Computed values

[DFT (PBEsol)] tetragonal YScSe in P4/nmm, No. 129, (001) plane strained biaxially by +1.6%: V/N = 21.5 A^3/atom
[r2SCAN meta-GGA] tetragonal Ca2AlO4 in I4/mmm, No. 139: V/N = 11.5 A^3/atom
[DFT (PBEsol)] rhombohedral Hf3V2O10 in R-3m, No. 166: V/N = 9.8 A^3/atom
[DFT (PBEsol)] Gd2NBi in P4/nmm: V/N = 23.3 A^3/atom
[HSE06 hybrid DFT] trigonal Mg2Cd2SSe3 in P3m1, No. 156: V/N = 26.7 A^3/atom
[HISS+SOC] W3Si2 in P4/mbm, -2% biaxial strain in the (001) plane: V/N = 13.8 A^3/atom
[r2SCAN meta-GGA] cubic Na3ScF6 in Fm-3m, No. 225: V/N = 14.2 A^3/atom; vs experimental value: Na3ScF6 (P21/c): volume 13.20 Å³/atom (diffraction)
[DFT (PBEsol)] Co3Pd4Ni in Pmm2, -1% uniaxial strain along [010]: V/N = 12.6 A^3/atom
[BEEF-vdW] rhombohedral Sn8Si7C in R3m, No. 160, at 2 GPa: V/N = 25.9 A^3/atom
[DFT (PBEsol)] tetragonal MnIr2Al3 in P4/mmm, No. 123, (110) plane strained biaxially by -1.2%: V/N = 12.8 A^3/atom
[MACE-MPA-0 (machine-learned potential)] SrSnF6 in R-3m: V/N = 14.7 A^3/atom
[MACE-MPA-0 (machine-learned potential)] orthorhombic TaCoNiAl5 in Pmm2, No. 25: V/N = 13.9 A^3/atom
[r2SCAN meta-GGA] HfZr3Sb2P2 in P3m1, -1% biaxial strain in the (10-10) plane: V/N = 20.9 A^3/atom
[HSE06 hybrid DFT] orthorhombic Cd3CaO4 in Cmmm, No. 65, (001) plane strained biaxially by -0.5%: V/N = 13.2 A^3/atom
[HSE06+D3] hexagonal ordered W0.25Mo0.75Se2 in P-6m2, No. 187, (0001) plane strained biaxially by -2%: V/N = 19.5 A^3/atom
[DFT (PBEsol)] InAl5As3Bi3 in P3m1: V/N = 28.1 A^3/atom